Simulation summary

LiSc2Be8P8 (space group C2/m, #12); r2SCAN meta-GGA; volume 14.7 Å³ per atom
Ba2BP2 (space group C2/m, #12); r2SCAN meta-GGA; magnetic moment 0.00 μB per atom
PtTe (space group R3m, #160); r2SCAN+rVV10; volume 22.3 Å³ per atom; vs lab value: PtTe (P63/mmc): volume = 19.93 Å³/atom (diffraction)
Ba2ZrTiO6 (space group P4mm, #99); r2SCAN meta-GGA; magnetic moment 0.00 μB per atom
rock-salt HgPo; DFT (PBEsol); logarithmic mean energy of the phonons that couple, with spin-orbit coupling 4.8 meV; London penetration depth without defects, with spin-orbit coupling 44 nm; coherence length without defects, with spin-orbit coupling 141 nm; spread of the superconducting gap over the Fermi surface, with spin-orbit coupling 33 %; product of λ and the phonons' mean square energy, with spin-orbit coupling 44 meV²
LaB6 (space group Pm-3m, #221); PET-OMat, quasi-harmonic to first order (on a structure that the potential relaxed and DFT didn't); mean linear thermal expansion at 300 K by a learned potential 5.5 10⁻⁶/K; mean linear thermal expansion from 300 to 1000 K by a learned potential 7.5 10⁻⁶/K; mean Grüneisen parameter at 300 K by a learned potential 1.27; thermal expansion along a at 300 K by a learned potential 5.5 10⁻⁶/K; thermal expansion along b at 300 K by a learned potential 5.5 10⁻⁶/K; thermal expansion along c at 300 K by a learned potential 5.5 10⁻⁶/K; vs lab value: linear thermal expansion coefficient = 6.4 10⁻⁶/K (mean from 293 K to between 773 and 1073 K, X-ray lattice constants), linear thermal expansion coefficient = 6.4 10⁻⁶/K (cubic, ceramic)
Rb2MgTiO4 (space group Cc); r2SCAN meta-GGA; volume 17.4 Å³ per atom
Sr2AlSbO6 (space group I4/m, #87), element: Sb; r2SCAN, harmonic; lowest optical phonon at Γ (negative if imaginary) by r2SCAN 17 cm⁻¹; highest phonon at Γ without the LO shift by r2SCAN 817 cm⁻¹; lowest phonon among the waves that double the cell (negative if imaginary) by r2SCAN 74 cm⁻¹; most imaginary phonon (negative, or 0 if there is none) by r2SCAN 0 cm⁻¹; top of the phonon spectrum by r2SCAN 817 cm⁻¹; mean phonon frequency by r2SCAN 348 cm⁻¹